Task: estimate the DFT-r2SCAN result for ScIrSi₃ in I4mm.
Answer: wavenumber of the lowest-lying optical phonon at the Brillouin zone centre (negative if imaginary) 88.50 cm⁻¹, phonon-induced electrical resistivity parallel to the basal plane at 300 K 35.91 μΩ cm, phonon-limited electrical resistivity ρc at 300 K 36.23 μΩ cm, λep 0.541 and electron MFP at 300 K 5.878 nm

Task: estimate the DFT-PBEsol result for TaSiC₂ in P6̄m2.
Answer: formation energy 0.30 eV/atom

Task: estimate the DFT-r2SCAN result for TiMoSiC in P6₃mc.
Answer: atomic volume 12.7 Å^3/atom

Task: estimate the DFT-PBE result for Al₃PSb₂ in I4̄m2.
Answer: calculated band gap 0.84 eV

Task: estimate the DFT-PBE result for Mo₃Ni in Pm3̄m.
Answer: bulk modulus K 242 GPa

Q: What does DFT-PBE give for α-tantalum hemicarbide (at 3 GPa)?
A: The density of states within about 0.2 eV of the Fermi energy is 0.232 states/eV per atom and the mean Fermi speed is 4.512 10⁵ m/s.

Task: estimate the DFT-r2SCAN result for α-titanium (at 12 GPa).
Answer: wavenumber of the lowest-lying optical phonon at the Brillouin zone centre (negative if imaginary) 145.0 cm⁻¹

Q: What does PET-MAD-S 1.6 (machine-learned potential) give for rocksaline MgMoN₂ (-2% biaxial strain in the (0001) plane)?
A: The directionally averaged lattice thermal conductivity κL at 300 K is 62.34 W m-1 K-1, the 300 K lattice thermal conductivity (LTC) transverse to the c axis is 76.68 W m-1 K-1, the κL along the c axis at 300 K is 33.65 W m-1 K-1 and the Tr(κL)/3 at 300 K with zero isotopic mass variance is 78.57 W m-1 K-1.

Q: What does WC give for Zr₂Ni in I4/mcm?
A: The density of states within about 0.2 eV of the Fermi energy is 1.027 states/eV per atom.

Task: estimate the DFT-PBEsol result for HfSiO4 in I41/amd.
Answer: Hill-averaged shear modulus GH 109.2 GPa, aggregate Young's modulus Y (VRH) 282.9 GPa, elastic stiffness constant C11 433.4 GPa, elastic stiffness constant C12 70.39 GPa and elastic stiffness constant C13 151.0 GPa
Experiment gives HfSiO4 (I41/amd) a Young's modulus of 297 GPa (powder, nanoindentation).

Task: estimate the DFT-PBEsol result for TiTaCo₆ in P6̄m2.
Answer: density of states within about 0.2 eV of the Fermi energy 1.150 states/eV per atom, Hill-averaged shear modulus GH 124.4 GPa, aggregate Young's modulus Y (VRH) 321.2 GPa, elastic stiffness constant C11 422.7 GPa, elastic stiffness constant C12 187.4 GPa and elastic stiffness constant C13 150.4 GPa

Task: estimate the DFT-HSE06 result for rock salt lithium hydride.
Answer: calculated band gap 3.99 eV

Q: What does LDA+U give for barium copper sulfur fluoride (BaCuSF) in P4/nmm (remark: doubtful)?
A: The harmonic mean of the directional hole effective masses is 0.805 m0.

Q: What does DFT-r2SCAN give for half-Heusler magnesium silver antimonide (at 3 GPa)?
A: The density of states within about 0.2 eV of the Fermi energy is 0.106 states/eV per atom.

Q: What does DFT-PBEsol give for BeCdSSe in P3m1 (-3.6% biaxial strain in the (0001) plane)?
A: The wavenumber of the lowest-lying optical phonon at the Brillouin zone centre (negative if imaginary) is 66.47 cm⁻¹.

Task: estimate the PET-OMAD-S (machine-learned potential) result for Cu₃AgBr₄ in Pm3̄m.
Answer: Hill-averaged shear modulus GH 9.37 GPa, aggregate Young's modulus Y (VRH) 26.84 GPa, highest Γ-point phonon frequency of the simulation cell 181.1 cm⁻¹, Poisson's ratio νH in the Hill approximation 0.432, longitudinal sound velocity vl (polycrystalline) 3.466 km/s and polycrystalline transverse sound velocity 1.197 km/s

Q: What does DFT-PBEsol give for PtNiAl₃ in P3m1?
A: The wavenumber of the lowest-lying optical phonon at the Brillouin zone centre (negative if imaginary) is 148.9 cm⁻¹, the phonon-induced electrical resistivity parallel to the basal plane at 300 K is 5.139 μΩ cm, the phonon-limited electrical resistivity ρc at 300 K is 7.852 μΩ cm, the λep is 0.152 and the electron MFP at 300 K is 28.95 nm.

Task: estimate the SevenNet-l3i5 (machine-learned potential) result for InAlNSb in R3m.
Answer: bulk modulus K 63 GPa

Task: estimate the DFT-r2SCAN result for sudburyite (palladium antimonide) in P6₃/mmc.
Answer: ρ(300 K) 14.6 μΩ cm

Task: estimate the DFT-PBEsol result for CdPdF6 in R-3 (on the lattice of CdSnF6).
Answer: calculated band gap 1.55 eV

Task: estimate the PET-OMAD-S (machine-learned potential) result for LiBaAs in P6̄m2 (at 1.5 GPa).
Answer: atomic volume 25.3 Å^3/atom

Task: estimate the AM05 result for KF in Fm-3m.
Answer: atomic volume 19.3 Å^3/atom
Experimentally, it has a volume of 19.11 Å³/atom (diffraction).

Task: estimate the DFT-r2SCAN result for rock salt thallium chloride.
Answer: atomic volume 33.2 Å^3/atom
In the lab, TlCl (Pm-3m) shows a volume of 29.68 Å³/atom (diffraction).

Q: What does PET-MAD-S 1.6 (machine-learned potential) give for lanthanum oxyselenide (La₂O₂Se) in P3̄m1 (+2.25% uniaxial strain along [0001])?
A: The directionally averaged lattice thermal conductivity κL at 300 K is 8.298 W m-1 K-1, the 300 K lattice thermal conductivity (LTC) transverse to the c axis is 8.951 W m-1 K-1, the κL along the c axis at 300 K is 6.993 W m-1 K-1 and the Tr(κL)/3 at 300 K with zero isotopic mass variance is 8.489 W m-1 K-1.

Q: What does optB86b-vdW give for Mo₂NbCN₂ in P3m1?
A: The atomic volume is 10.5 Å^3/atom.

Q: What does PBE+D3 give for zinc blende indium phosphide in F4̄3m (-2.25% uniaxial strain along [001])?
A: The average electron effective mass is 0.05 m0.
Experimentally, unstrained InP (F-43m) has an electron mass of 0.077 m_e (at Γ).

Q: What does DFT-PBEsol give for ordered Ga₀.₅Al₀.₅N in P4/mmm (-2% uniaxial strain along [001])?
A: The wavenumber of the lowest-lying optical phonon at the Brillouin zone centre (negative if imaginary) is 216.3 cm⁻¹, the directionally averaged lattice thermal conductivity κL at 300 K is 25.12 W m-1 K-1, the 300 K lattice thermal conductivity (LTC) transverse to the c axis is 25.65 W m-1 K-1, the κL along the c axis at 300 K is 24.07 W m-1 K-1 and the Tr(κL)/3 at 300 K with zero isotopic mass variance is 25.28 W m-1 K-1.

Q: What does DFT-PBE give for Al₃BN₄ in Cm?
A: The harmonic mean of the directional hole effective masses is 0.803 m0.

Q: What does DFT (LDA) give for zinc silicon nitride (ZnSiN₂) in P3m1 (at 3 GPa)?
A: The calculated band gap is 0.93 eV.

Q: What does PET-MAD-S 1.6 (machine-learned potential) give for lithium niobite (LiNbO₂) (-0.75% biaxial strain in the (0001) plane)?
A: The directionally averaged lattice thermal conductivity κL at 300 K is 15.48 W m-1 K-1, the 300 K lattice thermal conductivity (LTC) transverse to the c axis is 20.84 W m-1 K-1, the κL along the c axis at 300 K is 4.753 W m-1 K-1 and the Tr(κL)/3 at 300 K with zero isotopic mass variance is 15.63 W m-1 K-1.

Q: What does DFT-PBEsol give for SrCaCd4P4 in C2/m?
A: The mean Ca–neighbor distance (6 nearest neighbors) is 3.007 angstrom and the mean Sr–neighbor distance (6 nearest neighbors) is 3.038 angstrom.

Task: estimate the DFT-PBEsol result for Nowotny–Juza lithium zinc arsenide.
Answer: atomic volume 17.0 Å^3/atom